formula  space group  case  theory  remark  calculated minimum direct band gap [eV]  experiment
ordered In0.75Al0.25P (11-20)  P3m1  10.2 Å film  RPBE  -  1.828  In0.75Al0.25P (alloy, P63mc): band gap = 2.05 eV (nanostructure, 300 K, cathodoluminescence)
geikielite (MgTiO3)  R-3  -  PBE0  -  6.029  band gap = 3.7 eV (298 K)
MgCl2  Pmma  -  rev-vdW-DF2  -  4.243  MgCl2 (R-3m): band gap = 9.2 eV
CaMgS2  R-3m  (10-10) surface, 6.7 Å film  HSEsol  -  2.688  -
Sb4SeTe5  C2/m  -  r²SCAN  doubtful: the gap is so narrow that the bands may be crossed or inverted  0.126  -
CaCuP  P63/mmc  (11-20) surface, 6.0 Å film  GGA-PBEsol  -  0.503  -
ordered Ga0.5Al0.5N (11-20)  R3m  6.3 Å film  HSE06@PBE  -  3.288  -
B3 AlAs (110)  -  6.0 Å film  r²SCAN  -  0.835  bulk AlAs (zincblende, F-43m): smallest direct gap = 3.02 eV (300 K, earlier measurement quoted from literature)
InGaS2  P63mc  -  LDA  -  0.762  -
α-cristobalite-like CO2  P41212  (100) surface, 6.0 Å film  LDA  -  4.588  -
Ge2Si  I-4m2  -  revPBE  -  0.600  -
AlBAs2 (11-20)  R3m  9.3 Å film  GGA-PBE  -  0.866  -